Sn3Ge5 (Cm), +3% biaxial strain in the (001) plane, other dimensions held | GGA-PBEsol | DOS within ~0.2 eV of E_F: 0.089 states/eV per atom | strain energy E_s: 18.47 meV/atom | average in-plane stress (tensile positive): 3.395 GPa
D022 Pd3In, uniaxially strained by +0.75% along [110] | GGA-PBEsol | V/N: 15.7 Å³ per atom
BaMgAu (P-6m2) | GGA-PBEsol | elastic stiffness constant C13: 24.11 GPa | elastic stiffness constant C33: 33.55 GPa | elastic stiffness constant C44: 11.78 GPa | Drude plasma energy ħω_p averaged over directions: 4.249 eV | unscreened plasma energy in the basal plane: 4.622 eV | Drude plasma frequency for light polarized along c: 3.381 eV
Cs3Ta2BiO9 (P-3m1) | HSE | calculated density: 8.619 g/cm3 | average distance from each atom to its closest neighbor: 2.215 Å | lattice constant a: 5.869 Å | lattice constant c: 7.191 Å | ⟨d⟩ from the Cs site to its 12 NNs: 2.936 Å
BaScGeF (P4/nmm), +2% biaxial strain in the (110) plane, other dimensions held | r²SCAN | average distance from each atom to its closest neighbor: 2.725 Å | minimum first-shell distance around F: 2.716 Å | maximum first-shell bond length around fluorine: 2.716 Å
Hg3Se2Te (P3m1) | r²SCAN-L | calculated band gap: 0.00 eV
ordered Ba0.5Sr0.5CuSF (P4mm) | PET-MAD-S 1.6 (machine-learned potential) (remark: without LO-TO splitting) | highest phonon wavenumber at q = 0 (without LO–TO splitting): 312 cm^-1
Co2AlSi (Fm-3m), (110) in-plane biaxial strain of +0.8% | r²SCAN | V/N: 10.9 Å³ per atom
NaAgCdGeSe4 (I-4), -0.5% uniaxial strain along [100] | DD-RSH-CAM | calculated direct gap E_g,dir: 2.343 eV
D1a Ni4W | HSEsol | V/N: 11.0 Å³ per atom; vs experiment: volume = 11.67 Å³/atom (diffraction)
ZrPd2Cu (I4/mmm), using the ZrPd2Au cell parameters | HISS | DOS within ~0.2 eV of E_F: 0.351 states/eV per atom | mean carrier speed at the Fermi energy: 6.004 10⁵ m/s
AlB3N4 (P-4m2) | BLYP (remark: doubtful: it includes the strain energy of another functional's geometry) | E_f: -1.24 eV per atom